Compound, Symmetry, System, Functional, Remark, Result, lab value
WC₂, No. 166, in the WB₂ lattice, r²SCAN, -, average nearest-neighbor distance 1.987 Å; ⟨d⟩ from the C site to its 3 NNs 1.837 Å, -
ScGaInBN₄, No. 6, -, AK13, doubtful, hole effective mass (harmonic mean over directions) 0.840 m_0, -
Sc₄CdCu₂Zn, No. 166, -, rMS-RPBEl, -, mean density of states in a window of roughly ±0.2 eV centred on E_F 0.728 states/eV per atom, -
PuRu₂Si₂, No. 69, ε_biax = +1.2% in the (001) plane, r²SCAN, not the ground state, mean density of states in a window of roughly ±0.4 eV centred on E_F 0.672 states/eV per atom; highest spin magnetic moment among all atomic sites 4.945 μB; strain energy 4.670 meV atom⁻¹; mean in-plane normal stress in the tension-positive convention 3.884 GPa, -
ZrTi₅AlAs₂, No. 38, -, PBEsol+DMFT, -, highest long-lived on-site d-electron moment in the paramagnetic (PM) phase 0.136 μB; maximum equal-time d-shell moment 1.664 μB; quasiparticle mass renormalization 1.200, -
Fe₇Co₅PdNi, No. 99, -, PET-OMat-S (machine-learned potential), -, B_0 169 GPa, -
Ga₂Al₂NP₃, No. 8, -, PET-OMat-S (machine-learned potential), -, E_form -0.52 eV atom⁻¹, -
Mg3Al2SiO8, Cm, -, HSE06+BSE, -, n_BSE(589 nm) 1.785, -
Fe₅Al₂C₃, No. 166, -, SevenNet-l3i5 (machine-learned potential), -, E_form -0.05 eV atom⁻¹, -
HP-clinoenstatite magnesium metasilicate, -, ε_biax = +2% in the (100) plane, rigid-ion Morse (force field), -, mean atomic volume 11.3 Å³ per atom, unstrained MgSiO3 (Pbca): volume = 10.39 Å³/atom (diffraction)
Ir4NiCu, P3m1, -, DFT-LDA, -, E_form 0.11 eV atom⁻¹, -
Rb₂LiRhF₆, No. 225, -, HSE, -, unit cell dimension a 8.280 Å; ρ_calc 4.620 g cm⁻³; average nearest-neighbor distance 2.194 Å, -
SnPtS₃Te, No. 156, "uniaxial ε_[112̄0] = +1.6%, ε_⊥ = 0", HSE, -, mean density of states in a window of roughly ±0.2 eV centred on E_F 0.146 states/eV per atom, -
LaCr4Se8, R-3m, no spin, WC, -, mean density of states in a window of roughly ±0.4 eV centred on E_F 1.581 states/eV per atom, -
TiRhPtCu, Pmmm, at 6 GPa, r²SCAN, -, maximum distance from Ti to its first-shell neighbors 2.775 Å; relative change in volume ΔV/V_0 -2.483 %, -
Nb₃W₂, No. 139, -, r²SCAN, -, B_0 224 GPa, -
C₂F₆Hg₂O₆Se₂, No. 2, at 1.5 GPa, SevenNet-l3i5+D3(BJ) (machine-learned potential), -, mean atomic volume 14.5 Å³ per atom, -
VCr2InB4, Pmmm, -, GGA-PBEsol, -, mean atomic volume 9.5 Å³ per atom, -
LiScTiCoCu₂Al₃, No. 6, -, HSE, -, computed electronic band gap 0.00 eV, -
Pb₂BiTaO₆, No. 12, ε_biax = -3% in the (100) plane, GGA-PBEsol, doubtful, m_e* 0.49 m_0, -
AgAlOSe, No. 129, -, r²SCAN, -, mean density of states in a window of roughly ±0.2 eV centred on E_F 0.120 states/eV per atom, -
MoW₈, No. 139, -, GGA-PBEsol, -, mean density of states in a window of roughly ±0.2 eV centred on E_F 0.473 states/eV per atom, -
CdMg₄SeTe₄, No. 44, -, r²SCAN, -, transverse acoustic velocity v_T in polycrystalline form 1.865 km/s; Θ_D (elastic) 195.2 K, -
Cr6Al2GaB6, C2/m, +3% biaxial strain in the (100) plane, GGA-PBEsol, -, mean density of states in a window of roughly ±0.4 eV centred on E_F 0.615 states/eV per atom; strain energy 24.95 meV atom⁻¹; mean in-plane normal stress in the tension-positive convention 14.00 GPa, -
Ti₆RuTeSe, No. 189, -, HSE, doubtful: it includes the strain energy of another functional's geometry, total-energy difference E − E(ordered P6̄) 1.177 meV atom⁻¹, -
Hg6S4SeTe, P3m1, -, PET-OMat-S (machine-learned potential), -, frequency of the lowest Γ-point optical mode (negative values denote imaginary frequencies) 14.74 cm⁻¹, -
CaNiO, No. 131, in the CaNiN lattice, r²SCAN+rVV10, -, net magnetization 0.00 Bohr magnetons per atom, -
MnFeCo₃PtNi₂, No. 10, ε_biax = +1.2% in the (001) plane, GGA-PBEsol, -, unit cell dimension a 5.125 Å; cell length b 3.570 Å; c lattice constant 5.046 Å; ρ_calc 10.79 g cm⁻³; average nearest-neighbor distance 2.467 Å; d_min(Fe–first shell) 2.519 Å, -
Hf3VCo4, P4/mmm, -, r²SCAN, -, mean density of states in a window of roughly ±0.2 eV centred on E_F 0.444 states/eV per atom; spin polarization near E_F 66.44 %; highest spin magnetic moment among all atomic sites 1.443 μB, -
AlB₄NP₄, No. 160, -, MACE-MPA-0 (machine-learned potential), -, B_0 149 GPa, -
Au7Ag2, P-31m, -, SevenNet-l3i5 (machine-learned potential), -, mean atomic volume 18.1 Å³ per atom, -
Ca₂VO₄, No. 139, -, DFT-LDA, doubtful: it includes the strain energy of another functional's geometry, E_form -3.20 eV atom⁻¹, -